## ZrNi4As2 in P42/mnm, tetragonal
GGA-PBEsol results
atomic volume: 13.0 Å3/atom

## ilmenite-type NaNbO3 in R-3
SevenNet-0 (machine-learned potential) results
atomic volume: 13.5 Å3/atom
experiment: volume = 12.83 Å³/atom (diffraction)

## CeFeSi in P4/nmm, tetragonal
CHGNet 0.3.0 (machine-learned potential) results
atomic volume: 18.0 Å3/atom

## BaSrPb2O6 in Imm2, orthorhombic
MACE-MPA-0 (machine-learned potential) results
atomic volume: 15.9 Å3/atom

## δ-AuSn
r2SCAN meta-GGA results
atomic volume: 23.0 Å3/atom
experiment: volume = 22.35 Å³/atom (diffraction)

## Pd2Pt4Ge3 in Amm2
r2SCAN meta-GGA results
atomic volume: 15.4 Å3/atom

## MgAl2 in Cmcm, orthorhombic
EAM (force field) results
atomic volume: 18.5 Å3/atom

## InGa2Al3N6 in P1, triclinic
MACE-MPA-0 (machine-learned potential) results
atomic volume: 11.8 Å3/atom